| crystal | space group | system | method | remark | result | measured |
|---|---|---|---|---|---|---|
| sodium iodide | Fm-3m, #225 | - | revPBE | - | isotropic shear modulus 7.11 GPa; isotropic Young's modulus 17.9 GPa; isotropic Poisson's ratio 0.258; elastic constant C11 22.6 GPa; elastic constant C12 7.2 GPa; elastic constant C13 7.2 GPa | shear modulus = 8.59 GPa (NaCl structure, polycrystal, 298 K, Voigt-Reuss-Hill average of single-crystal constants, from single-crystal elastic constants), Young's modulus = 22 GPa, Poisson's ratio = 0.27 (polycrystal, 298 K), C11 = 29.31 GPa (single crystal, 293 K, ultrasonic), C12 = 9 GPa (cubic, single crystal, 298 K) |
| alpha-Sb5O7I | - | - | DFT-HSE06 | - | volume 20.9 Å³/atom | volume = 19.20 Å³/atom (diffraction) |
| tephroite (dimanganese silicate) | - | - | r²SCAN+D4 | - | bulk modulus 133 GPa | bulk modulus = 127.88 GPa (olivine, single crystal, 298 K, isothermal, Hill average of single-crystal constants, resonance) |
| orthorhombic GeS | Pnma | - | DFT-HSE06 | - | lattice constant a 10.826 Å; lattice constant b 3.597 Å; lattice constant c 4.497 Å | a = 10.44, b = 3.65, c = 4.3 Å (diffraction, on the paper's own axes) |
| spinel CdSc2S4 | - | - | B3LYP | - | formation energy -1.85 eV/atom | - |
| Mo5Ge3 | P6_3/mcm, #193 | - | SCAN | - | lattice constant a 7.377 Å; lattice constant c 5.099 Å | - |
| BaHgS2 | Pmc2_1, #26 | on the r2SCAN+rVV10 structure | r²SCAN+rVV10 with independent particles and HSE06's gap, where absorption reaches 1 per μm | by direct transitions alone, 0.08 eV above the indirect gap | calculated optical gap 2.05 eV | - |
| Co2Al5 | P6_3/mmc, #194 | - | revPBE+D3 | - | volume 13.1 Å³/atom | volume = 13.67 Å³/atom (diffraction) |
| face-centered cubic aluminium | - | - | OFR2 | - | longitudinal speed of sound 7.15 km/s; transverse speed of sound 3.80 km/s; Debye temperature 502 K | longitudinal speed of sound = 6374 m/s (isotropic, derived from tabulated elastic moduli), transverse speed of sound = 3.111 km/s (298 K, quasi-isotropic), Debye temperature = 385 K (calorimetric) |
| Ba2CuTeO6 | C2/m | - | RPBE | it relaxed far from the starting structure; in its own antiferromagnetic order | magnetic moment 0.00 μB/atom | - |
| perovskite potassium trifluoromagnesate | - | - | PBE+D3 | - | bulk modulus 70 GPa | bulk modulus = 75.1 GPa (adiabatic) |
| ThOS | P4/nmm | on the r2SCAN structure | CAM-B3LYP | - | calculated least direct gap 4.96 eV | band gap = 2.22 eV (single crystal, single-crystal optical absorption) |